At the PBE level, orthorhombic LiVMoO6 (Immm) shows a density of 1.57 g/cm³, an energy above competing phases of 8 meV/atom and a cohesive energy of 5.75 eV/atom.
According to r2SCAN+rVV10, monoclinic KCuF4 (C2/c) has a calculated least direct gap of 1.30 eV.
At the r2SCAN+U level, monoclinic Ca2TiTaO6 (P2_1/m) shows a formation energy of -3.39 eV per atom.
At the r2SCAN+rVV10 level, delafossite silver chromite (R-3m) shows a formation energy of -1.70 eV per atom.
According to HSE06, rhombohedral Mg2MnWO6 (R3) has a calculated band gap of 3.37 eV.
According to HSE06+D3, trigonal Tl2S (thallium(I) sulfide) (P-3) has a volume of 27.6 Å³ per atom. In experiments on Tl2S (R3), the volume is 28.71 Å³/atom (diffraction).
At the r2SCAN level, VW2P (I-42m) shows a density of 13.35 g/cm³, an energy above competing phases of 76 meV/atom, a cohesive energy of 6.38 eV/atom and a states at Fermi level of 0.52 per eV per atom.
At the PBE level, Ti5B4S3 (P-6m2) shows a magnetic moment of 0.00 μB per atom.
According to r2SCAN, orthorhombic Mn2SbTe (Pnma) has a volume of 23.2 Å³ per atom.
At the PBEsol with Hubbard-I f levels level, EuMoO4Cl (P-1) shows a calculated gap in the Hubbard-I limit, where it is zero or a 4f level sets it of 3.0 eV.
At the r2SCAN+rVV10 level, trigonal GdCl (gadolinium monochloride) (P-3m1) shows a density of 5.67 g/cm³, an energy above competing phases of -2 meV/atom, a cohesive energy of 4.63 eV/atom and a states at Fermi level of 0.21 per eV per atom.
At the r2SCANh level, triclinic Co2F7 (P1) shows a volume of 12.4 Å³ per atom.